Calculated properties

Task: estimate the r2SCAN+rVV10 result for Co1 Ru3 Si5 W1 [P4mm] (-2.4% (001) biaxial strain).
Answer: theoretical Eg 0.0 eV

Q: What does HSE give for Bi2 C15 O15 W3 [P-1] (pressure: 1.5 GPa)?
A: The theoretical Eg is 2.6 eV.

Task: estimate the GGA-PBEsol result for Ni1 Ti1 [P-3] (uniaxially strained by +1% along [0001], zero transverse strain).
Answer: theoretical Eg 0.0 eV
Measurements on unstrained Ni1 Ti1 (phase not stated) find a band gap of 0 eV (metallic, no gap).

Task: estimate the AK13 result for Pb3 Sn1 Te5 Zn1 [R3m] (remark: doubtful: the gap is so narrow that the bands may be crossed or inverted).
Answer: theoretical Eg 0.1 eV

Q: What does HSE give for Ir1 O6 Sc3 [R-3]?
A: The theoretical Eg is 3.9 eV.

Task: estimate the HSE result for Al1 Mo1 V2 [P4_2/mmc].
Answer: theoretical Eg 0.0 eV

Q: What does r²SCAN give for As1 C2 Nb4 Zn1 [P-6m2] (-0.75% (0001) biaxial strain)?
A: The theoretical Eg is 0.0 eV.

Q: What does M06-SX give for Ag4 Ge3 Sr1 [P4/mmm]?
A: The theoretical Eg is 0.0 eV.

Q: What does DFT-LDA give for MoTlOCl4 [C2] (+3% uniaxial strain along [001])?
A: The theoretical Eg is 0.0 eV.

Task: estimate the rVV10 result for Pt2 S1 Se1 Sn1 Te4 [Cm] (+3% [001]/[010] shear strain).
Answer: theoretical Eg 0.0 eV

Q: What does r²SCAN give for Se1 Sn2 Te3 Zn2 [I4/mmm]?
A: The theoretical Eg is 0.0 eV.

Q: What does HISS give for NbS2 [R-3m] (-1% uniaxial strain along [11-20])?
A: The theoretical Eg is 0.0 eV.
When unstrained NbS2 (P63/mmc) is measured, the band gap is 0 eV (a metal, no gap).

Q: What does B3PW91 give for As1 Sb1 Te3 [C2/m]?
A: The theoretical Eg is 0.6 eV.

Task: estimate the PBEsol+U result for ScKS2O8 [C2/m].
Answer: theoretical Eg 4.4 eV

Q: What does N12 give for Au1 Rh1 Zr1 [I4mm]?
A: The theoretical Eg is 0.0 eV.

Task: estimate the HSEsol result for Cd1 Ga2 Ni6 [C2/m].
Answer: theoretical Eg 0.0 eV